First-principles data

Q: What does HSE06@PBE give for HgCd3S2Se2 (space group P3m1) (+1% biaxial strain parallel to (0001))?
A: The theoretical bandgap energy is 1.1 eV.

Q: What does r2SCAN0 give for GeSb2Se2Te2 (space group R3m)?
A: The theoretical bandgap energy is 0.5 eV.

Task: estimate the GW (G0W0@PBE) result for 1T-HfS2.
Answer: theoretical bandgap energy 1.8 eV
In experiments on HfS2 (P-3m1), the band gap is 1.7 eV.

Task: estimate the HSE06@PBE result for SnCO4 (space group Cc) (-1% biaxial strain parallel to (001)).
Answer: theoretical bandgap energy 4.1 eV

Q: What does HSE06 give for rutile-type MgF2 (-0.8% [110] uniaxial strain)?
A: The theoretical bandgap energy is 9.2 eV.
Measurements on unstrained MgF2 (P42/mnm) find an optical gap of 11.8 eV (single crystal, approximate one-photon absorption edge).

Q: What does PBEsol give for TiSiO4 (space group C2) (-1% biaxial strain parallel to (010))?
A: The theoretical bandgap energy is 3.6 eV.

Task: estimate the HSE06@PBE result for GaAl2N3 (space group Cm) (+1.5% biaxial strain in the (010) plane, other dimensions held).
Answer: theoretical bandgap energy 4.5 eV
Experiment gives GaAl2N3 (alloy, P63mc) a band gap of 4.87 eV (film, optical transmittance and reflectance).

Task: estimate the vdW-DF2 result for Ca2Sb (space group I4/mmm).
Answer: theoretical bandgap energy 0.0 eV

Q: What does HSE06@PBE give for Ge4SSe2Te (space group Pm)?
A: The theoretical bandgap energy is 1.0 eV.

Task: estimate the GLLB-SC result for InGaAl2N4 (space group P3m1) (+2% biaxial strain parallel to (11-20)).
Answer: theoretical bandgap energy 1.6 eV

Q: What does GW (G0W0@LDA) give for WS2 (space group P6_3/mmc) (at 2 GPa)?
A: The theoretical bandgap energy is 1.1 eV.
Measurements on WS2 (P63/mmc) at ambient pressure find a band gap of 1.35 eV (indirect).

Task: estimate the HSE06@PBE result for Li2LuCl5 (space group I4/m).
Answer: theoretical bandgap energy 6.4 eV

Q: What does HSE06 give for PbZn5S3Se3 (space group P3m1)?
A: The theoretical bandgap energy is 1.5 eV.

Task: estimate the HSE06 result for BaPbS2 (space group R-3m).
Answer: theoretical bandgap energy 2.5 eV

Task: estimate the r2SCAN+D4 result for Mg2ZnO3 (space group P-3m1) (-2.4% biaxial strain in the (0001) plane).
Answer: theoretical bandgap energy 4.0 eV

Task: estimate the HSE06@PBE result for Cd2ZnSTe2 (space group Imm2) (-2% biaxial strain in the (001) plane).
Answer: theoretical bandgap energy 1.4 eV